Computed values

* cubic BaCl2 in Fm-3m: DFT (PBEsol) volume 31.4 A^3/atom [measured: volume = 32.95 Å³/atom (diffraction)]
* CdCoO2 in P-4m2: SevenNet-l3i5 (machine-learned potential) (remark: not the ground state) volume 14.5 A^3/atom
* TaTiAl6 in C2/m: PET-MAD-S 1.6 (machine-learned potential) volume 15.6 A^3/atom
* Ti4Si3Ge in Cmmm: DFT-LDA volume 14.2 A^3/atom
* Ti2CO2 in I-4m2: DFT (PBE) volume 13.6 A^3/atom
* Sn in Pm-3m: PET-OMAD-S (machine-learned potential) volume 27.8 A^3/atom [measured: Sn (I41/amd): volume = 27.05 Å³/atom (diffraction)]
* Na2LiCrO3 in P4_2/mnm: PBE+U volume 13.3 A^3/atom
* GaB2Sb3 in P3m1: DFT (r2SCAN) volume 21.4 A^3/atom
* ordered Mg0.5Hg0.5S in P4/mmm: PET-OMat-S (machine-learned potential) volume 20.0 A^3/atom
* SiO2 in Cmcm, (100)-plane biaxial strain: +1%: DFT (r2SCAN) volume 18.3 A^3/atom [measured: unstrained SiO2 (P3221): volume = 12.56 Å³/atom (diffraction)]
* ZrGe2SiO8 in Amm2: SevenNet-l3i5 (machine-learned potential) volume 10.3 A^3/atom
* Sn5Ge7 in C2, (010)-plane biaxial strain: +3%: DFT (r2SCAN) volume 26.1 A^3/atom
* Sn3SeTe2 in P-3m1, -0.75% biaxial strain in the (0001) plane: WC volume 29.1 A^3/atom
* hexagonal HgO: PBE+D4 volume 17.0 A^3/atom [measured: HgO (Imm2): volume = 16.13 Å³/atom (diffraction)]
* ordered Ga0.5Al0.5N in Cm: MACE-MPA-0+D3(BJ) (machine-learned potential) volume 10.9 A^3/atom
* Ga2AlSb3 in Imm2, under 6 GPa pressure: DFT (PBE) volume 27.2 A^3/atom
* AlAg in R-3m: EAM (force field) (remark: doubtful: it relaxed to a cell whose proportions differ from the given one's by over 8%) volume 16.6 A^3/atom
* HfN in F-43m: DFT (PBEsol) volume 14.4 A^3/atom [measured: HfN (Fm-3m): volume = 11.53 Å³/atom (diffraction)]
* GaAlNAs in Pmm2: DFT (PBE) volume 16.6 A^3/atom
* GaTaAs2Br2 in Pm, under 1.5 GPa pressure: PET-MAD-S 1.6+D3(BJ) (machine-learned potential) volume 22.5 A^3/atom
* Si2CO6 in C2, under 10 GPa pressure: DFT (PBEsol) volume 9.4 A^3/atom
* Ag3Au5 in I4/mmm, (110)-plane biaxial strain: +1%: DFT (PBE) volume 17.8 A^3/atom
* TiGeO4 in Cmmm: SevenNet-0 (machine-learned potential) volume 10.3 A^3/atom
* 2H-AlP, (0001)-plane biaxial strain: +1%: DFT (r2SCAN) volume 20.8 A^3/atom